Calculations on Be1 Hg4 S2 Se3 in Imm2, no. 44 (at 1 GPa) with r2SCAN yield an average volume per atom of 25.0 Å³/atom.

With MACE-MPA-0 (machine-learned potential), we obtain for hexagonal LiO in P6₃/mmc, no. 194 (-1.5% uniaxial deformation along [1-100]) an average volume per atom of 8.6 Å³/atom. As measured, unstrained LiO (P63/mmc) has a volume of 8.37 Å³/atom (diffraction).

Calculations on Cu1 Ga1 Se2 in Ibam, no. 72 with HSE06+D3 yield an average volume per atom of 22.1 Å³/atom. Measurements on Cu1 Ga1 Se2 (I-42d) find a volume of 21.76 Å³/atom (293 K, diffraction).

With PBEsol, we obtain for Ge5 Si2 in R3m, no. 160 (at 4.5 GPa) an average volume per atom of 20.8 Å³/atom.

With PBEsol, we obtain for Hf2 N4 Ti1 Zr1 in C2/m, no. 12 (+2% uniaxial deformation along [100]) an average volume per atom of 11.2 Å³/atom.

With rVV10, we obtain for Se5 Ta2 in Pmmn, no. 59 an average volume per atom of 32.5 Å³/atom.

Calculations on AsNi2GaO6 in R3 with MACE-MPA-0 (machine-learned potential) yield an average volume per atom of 10.0 Å³/atom.

With PBE0, we obtain for Ag1 Cd1 Li1 Se4 Si1 in I-4, no. 82 an average volume per atom of 24.8 Å³/atom.

Calculations on Tl2CdPbS4 in I-42m with MACE-MPA-0 (machine-learned potential) yield an average volume per atom of 28.2 Å³/atom.

With PBEsol, we obtain for Ga2 Ge1 Si1 Y3 in Cm, no. 8 an average volume per atom of 21.2 Å³/atom.

Calculations on Al1 Fe1 O3 in R-3c, no. 167 with PBEsol (remark: doubtful) yield an average volume per atom of 8.8 Å³/atom. As measured, Al1 Fe1 O3 (Pna21) has a volume of 9.82 Å³/atom (30 K, diffraction).

Calculations on Mo1 Nb1 S8 W2 in P3m1, no. 156 with GFN1-xTB (tight binding) (remark: doubtful: it relaxed to a cell whose proportions differ from the given one's by over 8%) yield an average volume per atom of 17.0 Å³/atom.

With MACE-MPA-0 (machine-learned potential), we obtain for Np3 Se4 in I-43d, no. 220 an average volume per atom of 23.4 Å³/atom. In the lab, it shows a volume of 24.56 Å³/atom (diffraction).

Calculations on Br6 Ga1 Ti1 in R-3, no. 148 with HSE06 yield an average volume per atom of 27.5 Å³/atom.

Calculations on Ag4 O8 Si1 Sn1 Zn2 in P1, no. 1 with MACE-MPA-0 (machine-learned potential) yield an average volume per atom of 14.5 Å³/atom.

With r2SCAN, we obtain for Ge2 Ir3 Si1 Ta3 in P-62m, no. 189 an average volume per atom of 15.3 Å³/atom.

With PBEsol, we obtain for Fe1 O6 Sr2 W1 in Fm-3m, no. 225 an average volume per atom of 12.3 Å³/atom. In the lab, Fe1 O6 Sr2 W1 (P21/c) shows a volume of 12.57 Å³/atom (diffraction).

Calculations on Fe1 N1 in I4/mmm, no. 139 with LDA+U yield an average volume per atom of 9.2 Å³/atom. In experiments on Fe1 N1 (F-43m), the volume is 9.99 Å³/atom (diffraction).

With PET-OMAD-S (machine-learned potential), we obtain for In1 Y1 Zn1 in C2/m, no. 12 an average volume per atom of 21.7 Å³/atom.

Calculations on Cs4 Cu1 K1 O2 Se1 in P4/mmm, no. 123 with HSE06 yield an average volume per atom of 34.9 Å³/atom.

Calculations on Cd1 S2 Te3 Zn4 in Cm, no. 8 with HSE06 yield an average volume per atom of 26.2 Å³/atom.

With r2SCAN, we obtain for Ag2 Cl6 K1 P1 in R3, no. 146 (remark: doubtful: it relaxed to a cell whose proportions differ from the given one's by over 8%) an average volume per atom of 27.3 Å³/atom.

With r2SCAN, we obtain for Ca1 Nb1 O6 V1 in P-1, no. 2 (P-1 ordered phase, 33% dissimilar pairs) an average volume per atom of 13.2 Å³/atom.

With vdW-DF3-opt1, we obtain for Ag6 Au1 Cu1 Sc4 in I4mm, no. 107 an average volume per atom of 17.7 Å³/atom.

With rev-vdW-DF2, we obtain for ScGe2SbTe5 in P3m1 (+1% biaxial strain in the (0001) plane) an average volume per atom of 29.5 Å³/atom.

With PBEsol, we obtain for Na1 Pb1 Sb1 Zn1 in F-43m, no. 216 an average volume per atom of 26.1 Å³/atom.

With r2SCAN, we obtain for Mo15 Se19 Sn2 in R-3c, no. 167 an average volume per atom of 22.4 Å³/atom.

Calculations on Br1 Cl1 F1 H3 Sn1 in Pnma, no. 62 with r2SCAN+rVV10 yield an average volume per atom of 20.6 Å³/atom.

Calculations on Ba3Tb2O5Cl2 in I4/mmm (+2.4% biaxial strain in the (110) plane) with SevenNet-l3i5 (machine-learned potential) yield an average volume per atom of 21.9 Å³/atom.

Calculations on AlGa in Pm-3m with MACE-MPA-0 (machine-learned potential) yield an average volume per atom of 17.7 Å³/atom.

Calculations on Ag1 Al2 Te4 in P-42m, no. 111 with r2SCAN yield an average volume per atom of 32.0 Å³/atom.

With rev-vdW-DF2, we obtain for Nb1 Se2 in P6₃/mmc, no. 194 (-1% (0001) biaxial strain) an average volume per atom of 21.2 Å³/atom. In the lab, unstrained Nb1 Se2 (P-6m2) shows a volume of 21.56 Å³/atom (diffraction).